DFT results

## C2In2NaTl (space group P-6m2, No. 187), Zn substituting for Tl, 1/4 substitution
DFT (r2SCAN) results
substitution energy: 1.04 eV

## GeO4Zn3 (space group R3m, No. 160), neutral vacancy on the Zn sublattice (site 3 of 3), 32-atom supercell
HSE06@PBE results
remark: doubtful: the cells may differ in a second way, such as a distortion that only some of them made, so their differences needn't come from the stated change
calculated widest gap near the Fermi level: 1.873 eV
calculated gap between filled and empty levels: 1.873 eV

## (1 0 0) Ni2Si2Y surface (space group I4/mmm, No. 139), film 7.9 angstroms in thickness
DFT-PBE results
remark: doubtful: it includes the strain energy of another functional's geometry
surface energy: 1.78 J/m2

## SiO2 (space group I-4), (110) surface, 18.8 Å film
PBE0@PBE results
electron affinity: 3.55 eV
measured: SiO2 (amorphous): electron affinity = 0.9 eV (300 K, approximate)

## rock salt OZn, neutral O self-interstitial, 32-site supercell, μ_Zn at the Zn-rich limit
DFT-PBEsol results
remark: doubtful: it includes the strain energy of another functional's geometry
formation energy: 3.93 eV

## AlInO3 (space group R32, No. 155)
DFT-PBEsol results
density: 5.951 g/cm³
mean distance to the nearest neighbour: 1.973 Å
lattice constant a: 5.192 Å
lattice constant c: 13.61 Å
mean distance from In to its 6 nearest neighbours: 2.181 Å

## ZrTiO4 (space group Pmc21), neutral Ti vacancy, 24-atom cell
DFT-PBE results
remark: doubtful: the moment doesn't fit the electron count, so bands are partly filled on this k-mesh
calculated widest gap near the Fermi level: 2.707 eV
calculated gap between filled and empty levels: 0.000 eV
measured: undoped ZrTiO4 (alloy, Pbcn): band gap = 3.65 eV (diffuse reflectance at room temperature)

## As4K4NiPd (space group C2/m, No. 12)
DFT-PBEsol results
density: 3.873 g/cm³
mean distance to the nearest neighbour: 2.735 Å
lattice constant a: 14.11 Å
lattice constant b: 6.481 Å
lattice constant c: 5.827 Å
β of the conventional cell: 91.60 °

## Au (space group Fm-3m), (111) surface, 7.1 Å film
DFT-PBEsol results
density of states within about 0.2 eV of the Fermi level: 0.318 states/eV per atom

## HgMg2SeTe2 (space group I-4m2, No. 119), neutral vacancy on the Mg sublattice, (001) biaxial strain ε = +2.4% (indexed on the ordered crystal's axes), 30 atoms per cell, elemental reference states
DFT (r2SCAN) results
remark: doubtful: it includes the strain energy of another functional's geometry
formation energy: 4.25 eV

## ordered InSe0.5S0.5 (space group P4/mmm, No. 123)
DFT (r2SCAN) results
density of states within about 0.4 eV of the Fermi level: 0.422 states/eV per atom
highest zone-centre vibration of the computed cell: 173.9 cm⁻¹
energy of mixing from InSe and InS in the Fm-3m structure: 8.847 meV/atom

## (10-10) Al2S3 surface (space group R-3c, No. 167), film 5.2 angstroms in thickness
DFT-PBEsol results
ionization energy: 6.66 eV

## RuO2 (space group P42/mnm), neutral O interstitial, 24-atom cell
DFT-PBEsol results
largest shift of a host atom: 0.683 Å

## (11-20) WC-type CCr surface, film 5.3 angstroms in thickness
DFT-PBEsol results
remark: doubtful
work function: 4.35 eV

## AlRh3 (space group P63/mmc, No. 194)
DFT (r2SCAN) results
lattice constant a: 5.405 Å
lattice constant c: 4.333 Å

## AgAu4CuSn6 (space group P3m1, No. 156)
LAK results
density of states within about 0.4 eV of the Fermi level: 0.324 states/eV per atom

## Cd3Zn2S3Se2 (space group R3m), (11-20) surface, 4.0 Å film
AM05 results
ionization energy: 6.00 eV

## (0 0 1) ordered Sc0.5Al0.5N surface (space group I41/amd, No. 141), film 4.2 angstroms in thickness
LAK results
ionization energy: 3.80 eV

## (11-20) ordered MgSe0.25Te0.75 surface (space group P3m1, No. 156), film 11.3 angstroms in thickness
DFT-PBEsol results
ionization energy: 5.87 eV

## (1 1 0) AgLiMg2 surface (space group Fm-3m, No. 225), film 4.7 angstroms in thickness
SevenNet-l3i5 (machine-learned potential) results
surface energy: 0.53 J/m2

## ordered In0.25Ga0.75P (space group R3m, No. 160), Cd substituting for Ga (site 3 of 3), +3% biaxial strain in the (0001) plane (cubic {111}), 1 in 12 substituted
DFT-PBEsol results
lattice constant a: 4.036 Å
lattice constant c: 38.15 Å
mean distance from the doped site to its 4 nearest neighbours: 2.524 Å
change in volume per atom: 0.388 %

## (1 0 0) CdMg5O6 surface (space group C2/m, No. 12), film 13.9 angstroms in thickness
DFT-PBE results
mean distance to the nearest neighbour: 2.095 Å
distance between the film's outermost nuclei: 12.71 Å
shortest distance between two atoms: 2.038 Å

## Mg2AgSn2 (space group I41/amd), (001) surface, 15.7 Å film
DFT-PBEsol results
surface energy: 0.58 J/m2

## Cs12O2Br5Cl3 (space group R32)
DFT-PBEsol results
mean electron effective mass: 0.37 m_e

## GeHfZn2 (space group P4/mmm, No. 123), neutral interstitial C atom, 32-atom supercell
DFT-PBE results
density of states within about 0.4 eV of the Fermi level: 0.319 states/eV per atom

## (1 0 0) ordered Hf0.5Ti0.5O2 surface (space group C2/m, No. 12), film 12.1 angstroms in thickness
DFT (r2SCAN) results
remark: doubtful: it includes the strain energy of another functional's geometry
surface energy: 1.04 J/m2

## C6Si5Ti (space group P3m1, No. 156), neutral vacancy on the Si sublattice (site 2 of 5), supercell size: 48 atoms, reference: pure elements
DFT (r2SCAN) results
remark: doubtful: it includes the strain energy of another functional's geometry
formation energy: 6.92 eV

## GeSi3Sn2 (space group P3m1, No. 156), neutral Si on the Ge site, supercell size: 24 atoms, reference: pure elements
PET-OMAD-S (machine-learned potential) results
formation energy: 0.09 eV

## In3NPAs (space group P3m1), Ge substituting for As, 1 in 9
DFT-PBEsol results
lattice constant a: 3.965 Å
lattice constant c: 9.994 Å
mean distance from the doped site to its 4 nearest neighbours: 2.568 Å
change in volume per atom: -0.109 %

## L10 CuNi (space group P4/mmm, No. 123)
LAK results
remark: doubtful
density of states within about 0.4 eV of the Fermi level: 1.078 states/eV per atom

## Cd2Hg3S3Te3Zn (space group Cm, No. 8)
hybrid DFT (HSE06) results
calculated gap between filled and empty levels: 0.184 eV

## β-As2BaZn2 (space group I4/mmm, No. 139), Te substituting for As, 1/10 substitution
DFT (r2SCAN) results
remark: doubtful
density of states within about 0.4 eV of the Fermi level: 0.114 states/eV per atom